Simulation summary

Experiment gives YTiGe (I4/mmm) a volume of 20.85 Å³/atom (diffraction). We ran r²SCAN on YTiGe (space group I4/mmm) and found that its volume is 21.2 Å³ per atom.
We ran HSE06 on TaPb2Tl3S6 (space group C2/m, monoclinic) and found that its calculated band gap is 1.59 eV.
When NbZrHf2O (space group P4/mmm, tetragonal) is calculated with r²SCAN, the permittivity at 633 nm (ε1) is -3.1 and the permittivity at 633 nm (ε2) is 23.
When CeTl4S4 (space group C2/m, monoclinic) is calculated with r2SCAN with spin–orbit coupling, the valence spin splitting is 0.00 meV, the valence spin splitting coefficient α is 0.00 eV Å, the conduction spin splitting is 0.00 meV and the conduction spin splitting coefficient α is 0.00 eV Å.
As measured, C4H10N8O6Sr (P-1) has a volume of 9.76 Å³/atom (153 K, diffraction). When C4H10N8O6Sr (space group P-1) is calculated with r2SCAN+rVV10, the volume is 9.3 Å³ per atom.
When HfTaNiSi2 (space group C2/m) is calculated with r²SCAN, the unscreened plasma energy of free electrons is 2.83 eV, the least unscreened plasma energy over polarisations is 2.38 eV, the lowest plasmon is 19.88 eV, the sunlight absorbed by an opaque piece is 48 %, the daylight through a 10 nm film is 24 % and the width of hyperbolic range is 0.00 eV.
We ran r²SCAN on Al4Au4Y3 (space group Immm, orthorhombic) and found that its nearest neighbours (Au–Al) is 2.56 Å and its nearest neighbours (Y–Au) is 3.13 Å.
We ran HSE06 on PtAsS (space group P213) and found that its calculated band gap is 0.00 eV.